First-principles data

[r2SCAN+rVV10] copper monoiodide (space group P4/nmm): net moment = 0.00 μB/atom
[r2SCAN+rVV10] CdNa₂Se₂ (space group P3m1): strongest infrared line = 120 cm⁻¹, strength of the strongest infrared line = 306 km/mol per formula unit, strength per volume of all the infrared lines = 6.29 km/mol per Å³, share of the strongest infrared line in the strength of all = 40 %, highest vibration at Γ, without the longitudinal shift = 254 cm⁻¹
[r2SCAN+rVV10] AgSbSe₄Tl₂ (space group R3m): density = 7.83 g/cm³, energy above competing phases = 12 meV/atom, cohesive energy = 2.99 eV/atom, states at Fermi level = 0.16 per eV per atom
[r²SCAN] cubic perovskite strontium metagermanate: shear modulus = 136 GPa, Young's modulus = 331 GPa
[HSE06] copper tungsten sulfide (space group P4̄2m): calculated least direct gap = 2.66 eV
[r2SCAN+U fit to orders] alpha-sodium ferrite, transition: Néel: Curie-Weiss temperature by the fit to orders = 69 K
[PBE] C14 Mn₂Zr: net moment = 0.42 μB/atom
[r2SCAN+U] Mg12Mn2GeO16 (space group I4/mmm): largest atomic moment = 4.18 μB, magnetisation = 0.00 T, lead of parallel spins over the best other order = -41.1 meV per magnetic atom
[PBE] CrOs (space group P3̄m1), spin-restricted: energy of formation = 0.19 eV/atom
[r2SCAN+rVV10] Cl₈Mn₃ (space group C2/m): energy of formation = -1.46 eV/atom
[optB86b-vdW] NaSnY (space group P6₃/mmc): density = 4.84 g/cm³, states at Fermi level = 0.103 per eV per atom
[r2SCAN+U+rVV10] HLiO₄V₂ (space group P2₁/m): density = 4.04 g/cm³, energy above competing phases = 29 meV/atom
[HSE06] La₃Mg₂O₉Sb (space group P3̄c1): calculated band gap = 5.47 eV
[r²SCAN] Al₈CaCr₄ (space group I4/mmm): net moment = 0.00 μB/atom
[PBE] B₂C₂Y (space group Pbam): net moment = 0.00 μB/atom
[HSE06] Al(CO3)(OH) (space group Cc): calculated least direct gap = 7.30 eV, density = 2.33 g/cm³, energy above competing phases = 37 meV/atom
[r²SCAN] TaOsIrSi (space group P63mc): energy of formation = -0.51 eV/atom
[r²SCAN] F₁₂Li₂Pd₅ (space group R3̄): largest atomic moment = 1.38 μB, magnetisation = 0.00 T
[PBE] LuNbO4 (space group Cmcm): energy of formation = -3.02 eV/atom
[mBJ] RhSnTa (space group F4̄3m): calculated excess of the least direct gap over the band gap in mBJ = 0.37 eV
[r²SCAN] Ni₄Si₃Zr (space group P4/mmm): net moment = 0.00 μB/atom
[r2SCAN+rVV10] BaMnOS (space group Cmcm): net moment = 0.00 μB/atom
[r2SCAN+U] RuVO5 (space group Cmc21): calculated band gap = 0.72 eV
[LDA] epsilon-titanium(II) hydride (space group I4/mmm), compare: elements: volume in LDA = 6.79 Å³ per atom, formation energy in LDA = -0.699 eV per atom; vs experimental value: volume = 7.25 Å³/atom (diffraction), formation enthalpy = -144.3 kJ/mol (298.15 K)